With r2SCAN, we obtain for LiAg<sub>3</sub>(0001) (P6<sub>3</sub>/mmc, no. 194) (d<sub>slab</sub> = 11.7 Å) a γ<sub>surf</sub> of 0.9 J/m^2. With LDA, we obtain for a sheet of CdCl2 (R-3m) (3 layers) an ionization potential (IP) of 8.0 eV. With PBE, we obtain for ScIn3O6 (R3) (remark: doubtful: it includes the strain energy of another functional's geometry) a formation energy from the elements of -2.0 eV atom⁻¹. Calculations on TiNbO<sub>4</sub>(100) (I-4m2, no. 119) (d<sub>slab</sub> = 5.9 Å) with RPBE yield a work function Φ of 3.4 eV. With HSE06@PBE, we obtain for sphalerite zinc telluride(110) (d<sub>slab</sub> = 6.5 Å) an ionization potential (IP) of 5.8 eV. Measurements on it find an ionisation energy of 5.75 eV ((110) face). Calculations on a neutral N vacancy (next to 6 W) in TaW<sub>2</sub>N<sub>3</sub> (P-6m2, no. 187) (supercell size: 24 atoms, reference: pure elements) with PBE yield an energy of formation of -0.5 eV. Calculations on Cl at the Te position in Mn<sub>3</sub>Se<sub>2</sub>Te (P-3m1, no. 164) (1 of 6 replaced) with PBEsol (remark: doubtful) yield a net spin magnetic moment per cell of 0.131 Bohr magnetons and a maximum atom-resolved spin moment of 3.956 Bohr magnetons. With r2SCAN, we obtain for CaMgSnPBr<sub>3</sub> (Pmmm, no. 47) a crystal density of 3.880 g/cm3, an avg. NN distance r<sub>NN</sub> of 2.853 Å, a lattice constant a of 5.692 Å, a cell parameter along the b axis of 5.784 Å, a lattice parameter c of 5.898 Å and a mean Mg–neighbor distance (6 nearest neighbors) of 2.896 Å.